Computed values

[DFT-r2SCAN] Mn4RhAl intermetallic (Amm2, orthorhombic): V/N = 14 Å³/atom
[QSGW] AgCdTeI (P3m1, trigonal): smallest direct gap from quasiparticle self-consistent GW = 2.62 eV
[DFT-r2SCAN] VCuSi (P-62m): volumetric mass density = 6.11 g/cm3, E_hull (compound itself excluded from the hull) = 66 meV/atom, cohesive energy = 4.73 eV/atom, density of states at the Fermi level = 0.37 per eV per atom
[r2SCAN+rVV10] rhodium arsenide (RhAs) (P21/c, monoclinic), no spin: V/N = 16 Å³/atom; vs measured: RhAs (Pnma): volume 15.09 Å³/atom (diffraction)
[r2SCAN+U+rVV10] VN2O7 (P-1, triclinic): ΔH_f = -0.9 eV/atom
[DFT-r2SCAN] niobium nickel carbide (Nb16Ni8C3) (R-3m, rhombohedral): volumetric mass density = 8.45 g/cm3, E_hull (compound itself excluded from the hull) = 38 meV/atom, cohesive energy = 6.35 eV/atom, density of states at the Fermi level = 1.03 per eV per atom
[r2SCAN+rVV10] yttrium zinc nickel selenide (Y2ZnNiSe5) (P63/mmc, hexagonal): net magnetic moment μ = 0.0 μ_B/atom
[r2SCAN+rVV10] Zr2WO7 (C2): V/N = 12 Å³/atom
[DFT-r2SCAN] K2MgPb (Cmcm): V/N = 40 Å³/atom
[r2SCAN+rVV10] ruthenium niobium oxide (RuNbO5) (P21/c, monoclinic): ΔH_f = -1.9 eV/atom
[DFT-PBEsol] Cu2Sb-type MnAlGe (P4/nmm), (111) surface: surface energy σ = 1.4 J m⁻²
[PBEsol+DMFT at 600 K with a fixed double counting] Ni2Pd4CuAu (P4/mmm), double counting: fixed, bands: pbesol, kelvin: 600: magnetic-ion share of the DMFT DOS at the gap edge where that share is smaller (0 if gapless or if a wide band sets the gap) = 0.00 %
[r2SCAN+rVV10] Sb3Te7 (P-3m1, trigonal): volumetric mass density = 6.37 g/cm3, E_hull (compound itself excluded from the hull) = 14 meV/atom, cohesive energy = 2.67 eV/atom
[DFT-PBEsol] Nb4Fe7Sn intermetallic (P-3m1, trigonal): bulk modulus = 216 GPa
[r2SCAN+U] FeSc3O6 (Pcca): maximum on-site magnetic moment = 4.01 μ_B, μ_0M_s = 0.00 T, energy by which FM order is favored over the best competing order = -60 meV per magnetic atom
[DFT-r2SCAN] TaFeAl2 intermetallic (Pmm2, orthorhombic): V/N = 14 Å³/atom